Computed values

According to r2SCAN, monoclinic dimagnesium nickel tetrahydride (C2/m) has a volume of 9.2 Å³ per atom. In the lab, Mg2NiH4 (C2/m) shows a volume of 9.81 Å³/atom (diffraction). At the r2SCAN level, CaAuSi (P-6m2) (no spin) shows a volume of 21.8 Å³ per atom. At the r2SCAN+rVV10 level, UMnSbN (P4/nmm) shows a volume of 18.9 Å³ per atom. At the HSE06 level, AlOF (Pnma) shows a volume of 10.1 Å³ per atom. At the r2SCAN level, trigonal Ti2Zn4O (P-3m1) shows a volume of 13.4 Å³ per atom. According to r2SCAN, cubic AuCd (Fm-3m) has a volume of 21.8 Å³ per atom. When AuCd (Pm-3m) is measured, the volume is 18.30 Å³/atom (diffraction). At the r2SCAN level, orthorhombic TiMn6Ge6 (Cmm2) shows a volume of 14.8 Å³ per atom. According to r2SCAN+rVV10, tetragonal Cs2AgHgCl6 (P42/mnm) has a volume of 28.4 Å³ per atom. At the PBE level, CsCl-type HfNi shows a volume of 16.1 Å³ per atom. At the r2SCAN+rVV10 level, BiBO3 (P63mc) shows a volume of 12.3 Å³ per atom. Experimentally, BiBO3 (P21/c) has a volume of 13.07 Å³/atom (diffraction). According to PBE, hexagonal YPtSn (P-62m) has a volume of 22.0 Å³ per atom. According to r2SCAN, RbPbI3 (Pnma) has a volume of 44.3 Å³ per atom. At the r2SCAN+rVV10 level, Sr3Cu2Sc2O5S2 (I4/mmm) shows a volume of 15.1 Å³ per atom. Measurements on Sr3Cu2Sc2O5S2 (I4/mmm) find a volume of 15.42 Å³/atom (diffraction). At the r2SCAN+rVV10 level, rhombohedral MgMn(OH)6 (R3) shows a volume of 7.3 Å³ per atom. According to r2SCAN, tetragonal CaSc2GaC (P4/mmm) has a volume of 19.9 Å³ per atom. According to r2SCAN, tetragonal CsTlHfO3 (I4mm) has a volume of 22.4 Å³ per atom.